First-principles data

- BaTiN2 (space group P4/nmm), lattice parameters set to BaHfN2 values: RS-DDH theoretical E_gap 1.88 eV
- AgCu2Al (space group I4/mmm): r²SCAN+rVV10 volume 13.5 A^3/atom
- Sc2RuIn (space group P4/mmm), at p = 3 GPa: HSE06 volume 18.8 A^3/atom; vs experiment: Sc2RuIn (P4/mmm) at ambient pressure: volume = 19.23 Å³/atom (293 K, diffraction)
- HfMoZrCN2 (space group Cmcm): optB86b-vdW (remark: doubtful: it includes the strain energy of another functional's geometry) formation energy from the elements -1.15 eV per atom
- CsInCl2 (space group C2/c), on the lattice of CsInBr2: PBEsol orientationally averaged electronic relative permittivity ε_r,∞ 3.139, zero-frequency electronic refractive index (directional average) 1.772
- rock-salt GaTe (space group Fm-3m), +4.5% shear strain between [001] and [110]: HISS lowest zone-center optical phonon frequency (negative if imaginary) 46.91 cm⁻¹
- ordered Ba0.5Sr0.5CaOSe (space group P3m1): MACE-MPA-0 (machine-learned potential) formation energy from the elements -2.32 eV per atom
- Ga2AlAs3 (space group I-4m2), +1% biaxial strain parallel to (001): PET-OMAD-S (machine-learned potential) energy relative to the unstrained structure 1.373 meV/atom, mean in-plane stress (negative in compression) 0.956 GPa
- Ca3GaAsO3 (space group P63/mmc): LDA effective mass of electrons 0.16 m_e
- Sc2InTe (space group R3m): PBEsol (remark: doubtful) ⟨v_F⟩ 2.857 10⁵ m/s
- Ba3Mg2 (space group P-3m1): PBEsol volume 46.4 A^3/atom
- ordered Cs2Mo0.5W0.5O2S2 (space group C2): LDA (remark: doubtful: it relaxed to a cell whose proportions differ from the given one's by over 8%) volume 25.4 A^3/atom